Computed values

formula & symmetry & system & theory & atomic volume [Å^3/atom] & expt. \\
\hline
ZnGeN2 & R3m, No. 160 & at 12 GPa & PBE & 11.3 & ZnGeN2 (Pna21) at ambient pressure: volume = 11.40 Å³/atom (diffraction) \\
ZnO & F-43m, No. 216 & - & PBEsol+D3 & 11.7 & ZnO (P63mc): volume = 11.90 Å³/atom (298 K, diffraction) \\
BaSrZrTiO6 & Pmmm, No. 47 & at 2 GPa & PET-OMat-S (machine-learned potential) & 13.6 & - \\
NiAs-type PtSn & P63/mmc, No. 194 & +2% uniaxial strain along [11-20] & PET-OMat-S (machine-learned potential) & 20.9 & unstrained PtSn (P63/mmc): volume = 19.81 Å³/atom (diffraction) \\